cesium magnesium palladium fluoride (CsMgPdF5) (space group Imma) was studied in PBE0, where its volume equals 17 Å³ per atom.
Within r2SCAN meta-GGA, mercury beryllium telluride (Hg2BeTe3) (space group Cmc2_1) is found to have a largest coupling of a longitudinal thickness vibration of 0.1 %, a largest longitudinal piezoelectric strain coefficient of 2.8 pC/N, a largest longitudinal piezoelectric stress coefficient of 0.11 C/m², a largest transverse coefficient e31,f of a clamped film of 0.12 C/m², a largest longitudinal piezoelectric voltage coefficient of 18.6 mV m/N and a largest harvesting figure e31,f²/ε of 0.1 GPa.
Within r2SCAN meta-GGA, magnesium indium gallium oxide (MgInGaO4) (space group R3m) is found to have an electronic permittivity by r2SCAN of 3.67.
Pt2TlSb3 (space group Pm) was studied in r2SCAN, from the optical spectrum, where its plasma energy of the free electrons equals 4.29 eV.
Within r2SCAN+rVV10, La3YS6 (space group R-3) is found to have a formation energy of -2.5 eV per atom.
Within r2SCAN with the gap of HSE06, with independent particles, GeSi7 (space group P-43m) is found to have a highest principal long-wave refractive index of 3.36 and an energy of the single oscillator that stands for its dispersion of 4.4 eV.
Within r2SCAN meta-GGA, DyCuSn2 intermetallic (space group Cmcm) (remark: 4f moments left out) is found to have a magnetic moment of 0.0 μB per atom.
HfSeI (space group Pmmn) was studied in r2SCAN meta-GGA, where its least plasma energy over polarisations equals 0.51 eV, its ratio of the second-greatest to the greatest of the three principal plasma energies equals 0.60, its share of sunlight that a flat surface absorbs equals 60 %, its transmittance of daylight through a film 10 nm thick equals 70 %, its plasmonic quality −ε1/ε2 at 633 nm equals 0.00 and its reflectance at 633 nm equals 22 %.
Ag2HgSiSeS3 (space group Cm) was studied in r2SCANh, where its volume equals 23 Å³ per atom.
Within r2SCAN meta-GGA, strontium indium aluminum telluride (SrInAlTe4) (space group P4/nbm) is found to have an electronic permittivity by r2SCAN of 7.26.
Cu2SiS3 (space group Cmc21) was studied in perturbation theory (r2SCAN), where its electronic permittivity, as AMSET was given it equals 7.8.
Within r2SCAN+U, lanthanum molybdenum oxide (LaMoO3) (space group Pnma) (temperature: 300) (remark: without scattering by spins) is found to have a lattice thermal conductivity in its best direction at 300 K by the Boltzmann equation in r2SCAN+U of 5.40 W/(m K), a mean lattice thermal conductivity with one isotope of each element at 300 K by the Boltzmann equation in r2SCAN+U of 5.25 W/(m K), a lattice thermal conductivity along a at 300 K by the Boltzmann equation in r2SCAN+U of 5.23 W/(m K), a lattice thermal conductivity along b at 300 K by the Boltzmann equation in r2SCAN+U of 4.98 W/(m K) and a lattice thermal conductivity along c at 300 K by the Boltzmann equation in r2SCAN+U of 5.40 W/(m K).
ThPtSn (space group F-43m) was studied in Boltzmann equation in r2SCAN, where its share of the lattice thermal conductivity that is tunnelling between modes at 300 K by the Boltzmann equation in r2SCAN equals 2.25 %, its ratio of the best direction's lattice thermal conductivity to the worst's at 300 K by the Boltzmann equation in r2SCAN equals 1.00, its lattice thermal conductivity in its worst direction at 300 K by the Boltzmann equation in r2SCAN equals 4.09 W/(m K), its mean width of the phonons, as a share of their frequency, at 300 K by the Boltzmann equation in r2SCAN equals 1.25 % and its mean lattice thermal conductivity at 300 K by the Boltzmann equation in r2SCAN equals 4.09 W/(m K).
Nb5W3 intermetallic (space group Im-3m) was studied in r2SCAN meta-GGA, where its density equals 12.35 g/cm³, its energy above competing phases equals 25 meV/atom, its cohesive energy equals 7.03 eV/atom and its states at Fermi level equals 0.94 per eV per atom.
CaCu5 (space group P6/mmm) was studied in r2SCAN meta-GGA, where its density equals 6.73 g/cm³, its energy above competing phases equals -31 meV/atom, its cohesive energy equals 3.71 eV/atom and its states at Fermi level equals 0.38 per eV per atom.
spinel cobalt chromite (space group Fd-3m) was studied in Boltzmann equation in the hybrid HSE06 (remark: without scattering by spins), where its ratio of the best direction's lattice thermal conductivity to the worst's at 300 K by the Boltzmann equation in HSE06 equals 1.00, its lattice thermal conductivity in its worst direction at 300 K by the Boltzmann equation in HSE06 equals 54.60 W/(m K) and its mean lattice thermal conductivity in HSE06 at 300 K equals 54.6 W/(m K).
zirconium cobalt phosphide (Zr2Co12P7) (space group P-6) was studied in r2SCAN meta-GGA, where its density equals 7.66 g/cm³, its energy above competing phases equals -7 meV/atom, its cohesive energy equals 5.10 eV/atom and its states at Fermi level equals 0.34 per eV per atom.
sulvanite-type copper vanadium telluride (temperature: 600, carriers: electrons, doping: 19) was studied in r2SCAN's bands with HSE06's correction to the gap (with spin-orbit coupling), where its theoretical band gap with spin-orbit coupling equals 1.01 eV.
The (1 0 3) surface plane of lithium yttrium tantalum oxide (Li2YTa2O7) (space group I4/mmm) was studied in r2SCAN meta-GGA, where its surface energy equals 0.7 J/m².
Within r2SCAN meta-GGA, the (10-12) surface plane of aluminum hafnium nitride (AlHf3N2) (space group P6_3/mmc) is found to have a surface energy of 2.0 J/m².
Within HSE06 hybrid DFT, barium lutetium oxide (Ba3Lu4O9) (space group R32) is found to have a theoretical least direct gap of 4.70 eV. Measurements on Ba3Lu4O9 (R3) find a band gap of 5.64 eV (powder, diffuse reflectance).
gold antimonide (AuSb3) (space group R-3m) was studied in r2SCAN+rVV10, harmonic, where its lowest optical phonon at Γ (negative if imaginary) by r2SCAN equals 89 cm⁻¹, its highest phonon at Γ without the LO shift by r2SCAN equals 131 cm⁻¹, its lowest phonon among the waves that double the cell (negative if imaginary) by r2SCAN equals 39 cm⁻¹, its most imaginary phonon (negative, or 0 if there is none) by r2SCAN equals 0 cm⁻¹, its top of the phonon spectrum by r2SCAN equals 133 cm⁻¹ and its mean phonon frequency by r2SCAN equals 91 cm⁻¹.
titanium vanadium oxide (TiV2O4) (space group Fd-3m) (gap: HSE06, wavelength: 589, thickness: 30) was studied in r2SCAN+U with independent particles and HSE06's gap, where its absorption coefficient at 589 nm equals 0.00 per μm, its limiting solar efficiency of a film 30 nm thick equals 11.08 % and its electronic permittivity by independent particles equals 6.14.
Within r2SCAN meta-GGA, HfTa3Ga2 intermetallic (space group Fmm2) is found to have a density of 13.77 g/cm³, an energy above competing phases of 21 meV/atom, a cohesive energy of 6.34 eV/atom and a states at Fermi level of 0.51 per eV per atom.
Within r2SCAN+rVV10, the (1 1 2) surface plane of Pd5Cd2In intermetallic (space group I4/mmm) (remark: perhaps lowered by a distortion) is found to have a surface energy of 1.6 J/m².
Ca2In5Bi intermetallic (space group Pbam) was studied in r2SCAN meta-GGA, where its shear modulus equals 16 GPa and its Young's modulus equals 42 GPa.
Within HSE06 hybrid DFT, bismuth triazide (Bi(N3)3) (space group P-1) is found to have a theoretical band gap of 3.1 eV.
Within HSE06 hybrid DFT, cubic perovskite BZO is found to have a theoretical least direct gap of 4.97 eV. Measurements on BaZrO3 (Pm-3m) find a smallest direct gap of 5.3 eV (cubic perovskite, Γ-Γ).
Within r2SCAN meta-GGA, the (0 0 1) surface plane of copper mercury gallium sulfide (CuHg2GaS4) (space group Cm) is found to have a surface energy of 0.3 J/m².
The (110) surface of Nb4NiBi2 (space group I4/mcm) (no spin) was studied in r2SCAN meta-GGA, where its surface energy equals 0.8 J/m².
Within r2SCAN, from the Fermi surface, holmium iron silicide (HoFe2Si2) (space group I4/mmm) is found to have a mean plasma frequency of 3.98 eV.
Within r2SCAN+rVV10, yttrium aluminum selenide (YAlSe3) (space group Cmcm) is found to have a magnetic moment of 0.0 μB per atom.